{"compound": "Fe1 Pd3", "space_group": "Pmmm", "method": "EAM (force field)", "K_0 [GPa]": 195, "lab value": "Fe1 Pd3 (atomically ordered cubic (Cu3Au type), Pm-3m): bulk modulus 183 GPa (high-pressure powder neutron diffraction)"}
{"compound": "S3 Sb2 Sc2 Se1 Te2", "system": "ultrathin sheet", "method": "PBEsol", "theoretical direct band gap [eV]": 1.197}
{"compound": "BaPbZr2O6", "space_group": "Pmm2", "system": "+3% biaxial strain in the (001) plane, other dimensions held", "method": "LDA", "conduction-band effective mass [m₀]": 0.72}
{"compound": "Cd6Te5Se", "space_group": "P31m", "system": "+1.6% biaxial strain in the (0001) plane", "method": "HSE06@PBE", "theoretical direct band gap [eV]": 1.175}
{"compound": "Cu2 O1 S1", "space_group": "P21/m", "method": "PBEsol", "average volume per atom [Å3/atom]": 11.3}
{"compound": "ordered InTe0.5S0.5", "space_group": "Ama2", "method": "LDA", "average volume per atom [Å3/atom]": 26.7}
{"compound": "aluminum nitride", "space_group": "F-43m", "system": "at 3 GPa", "method": "WC", "remark": "doubtful", "hole conductivity effective mass (directional harmonic mean) [m₀]": 0.664}
{"compound": "C2 Si1 Ti1", "space_group": "P63mc", "system": "-1.5% strain applied along the [1-100] axis", "method": "PBE", "lowest ω_opt(Γ) (< 0 if imaginary) [cm^-1]": 95.42}
{"compound": "Bi1 Mg1 Sb1 Y1", "space_group": "P4/nmm", "method": "PET-OMat-S (machine-learned potential)", "lowest ω_opt(Γ) (< 0 if imaginary) [cm^-1]": 48.89}
{"compound": "α-diniobium carbide", "space_group": "Pnma", "system": "+0.8% strain applied along the [010] axis", "method": "vdW-DF-cx", "average volume per atom [Å3/atom]": 13.9}
{"compound": "zinc-blende InP", "space_group": "F-43m", "system": "+2.4% biaxial strain in the (001) plane, other dimensions held", "method": "RPBE", "conduction-band effective mass [m₀]": 0.04, "lab value": "unstrained InP (F-43m): electron mass 0.077 m_e (at Γ)"}
{"compound": "Fe2Co3Ni3", "space_group": "Pmmm", "system": "+1.5% biaxial strain in the (001) plane", "method": "PBEsol", "density of states within about 0.2 eV of the Fermi energy [states/eV per atom]": 0.849, "spin polarization near the Fermi level [%]": -57.84, "maximum spin magnetic moment on a single atom [μB]": 2.646, "E_strain [meV per atom]": 3.035, "mean in-plane stress (negative in compression) [GPa]": 3.251}